As measured, HgO (Pnma) has a formation enthalpy of -91 kJ/mol, or -0.47 eV/atom (298 K, Kubaschewski thermochemical tables). With LDA, we obtain for montroydite (HgO) in Pnma a ΔE_f of -0.70 eV per atom.